First-principles data

When Y2SiI2 (R-3m) is calculated with rev-vdW-DF2, the atomic volume is 31.8 Å^3/atom.
We ran DFT-r2SCAN on the (0 0 1) facet of EuIrSn2 (Cmcm) (7.5 Å thick) and found that its net magnetization is 1.75 μB per atom.
We ran rMS-RPBEl on Hf3Ta3NbC7 (P1) and found that its density of states within about 0.4 eV of the Fermi energy is 0.268 states/eV per atom.
We ran DFT-PBEsol on hafnium dioxide (HfO2) (P4_2/nmc) and found that its atomic volume is 10.8 Å^3/atom. As measured, HfO2 (P21/c) has a volume of 11.53 Å³/atom (diffraction).
When Hf8C5N3 (R-3m) is calculated with DFT-HSE06, the density of states within about 0.4 eV of the Fermi energy is 0.167 states/eV per atom.
When a (100) surface slab of Na4InBr5 (approx. thickness: 14 Å, orientation: {310} (parent cubic basis), substitution: Ag for outermost Na) is calculated with HISS, the calculated band gap is 2.30 eV.
When the (10-10) surface of Sc3O (R-3c) (4.8 Å film) is calculated with DFT (LDA), the density of states within about 0.2 eV of the Fermi energy is 1.416 states/eV per atom.
We ran DFT-r2SCAN on a Sc_Ca center (site 1 of 2) in Ca2CrN3 (P-1) (substitution level 1/12) and found that its unit-cell parameter a is 5.452 angstrom, its unit-cell parameter b is 5.697 angstrom, its c lattice constant is 6.272 angstrom, its average distance from the dopant site to its 6 nearest neighbors is 2.356 angstrom and its atomic volume change ΔΩ/Ω_0 is -2.014 %.